Computed values

In experiments on ZnV2O6 (C2), the volume is 11.07 Å³/atom (diffraction). When ZnV2O6 [#60] is calculated with r2SCAN, the volume is 10.0 Å³ per atom.

We ran r2SCAN+rVV10 on antiperovskite Sr3SbN and found that its volume is 27.5 Å³ per atom.